## Ba3PN (Pm-3m)
r²SCAN+rVV10 results
net magnetic moment μ: 0.00 Bohr magnetons per atom

## Hf3Ta2Ge3C (P63/mcm)
r²SCAN results
net magnetic moment μ: 0.00 Bohr magnetons per atom

## PdSrBaTeO6 (I-4)
r²SCAN results
net magnetic moment μ: 0.00 Bohr magnetons per atom

## Nb2PdS5 (C2/m)
GGA-PBE results
mass per unit volume: 4.82 g/cm3
energy relative to competing phases: 5 meV atom⁻¹
cohesive energy of the solid: 5.03 eV/atom
Fermi-level density of states: 0.30 per eV per atom

## KTlF4 (I41/a)
HSE results
computed smallest valence-to-conduction band separation at the same k-point: 4.52 eV

## copper chromite (I41/amd), transition: Curie
PBE force theorem results
force-theorem Weiss temperature: 93 K
measured: CuCr2O4 (spinel): Curie-Weiss temperature -600 K

## lead carbonate (R3m)
r²SCAN results
mass per unit volume: 6.74 g/cm3
energy relative to competing phases: 15 meV atom⁻¹
cohesive energy of the solid: 5.27 eV/atom
measured: PbCO3 (Pnma): cohesive energy 2358.3 kJ/mol (298 K); PbCO3 (cerussite, Pnma): density 6.577 g/cm³ (X-ray cell)

## GeSi2O6 (P32)
HSE results
computed smallest valence-to-conduction band separation at the same k-point: 6.51 eV

## Fe8Ti7Ce (Pm-3m)
r²SCAN results
mean atomic volume: 14.1 A^3/atom

## VMgLiO4 (Cmcm)
r²SCAN results
bulk modulus B_0: 105 GPa

## BiK3O4 (I-42m)
GGA-PBE results
computed smallest valence-to-conduction band separation at the same k-point: 1.78 eV

## FeZrB (P4/nmm)
GGA-PBE results
net magnetic moment μ: 0.38 Bohr magnetons per atom

## Pb3P2S8 (P213)
r²SCAN+rVV10 results
computed band-gap energy: 2.47 eV
measured: band gap 2.4 eV (cubic acentric Pb3P2S8, powder, 300 K, UV-Vis diffuse reflectance)

## cesium metatitanate (Cmcm)
r²SCAN results
mass per unit volume: 5.06 g/cm3
energy relative to competing phases: 17 meV atom⁻¹
cohesive energy of the solid: 5.03 eV/atom

## Co2Fe3Si3 (P63/mcm)
GGA-PBE results
site magnetic moment (max.): 1.80 μ_B
spontaneous magnetization: 0.76 T
unsigned degree of spin polarisation at E_F: 42 %
energy gain of the FM state over the most stable alternative spin configuration: 64 meV per magnetic atom

## Cd2SrI6 (P-31m)
r²SCAN+rVV10 results
mass per unit volume: 5.03 g/cm3
energy relative to competing phases: 51 meV atom⁻¹
cohesive energy of the solid: 2.55 eV/atom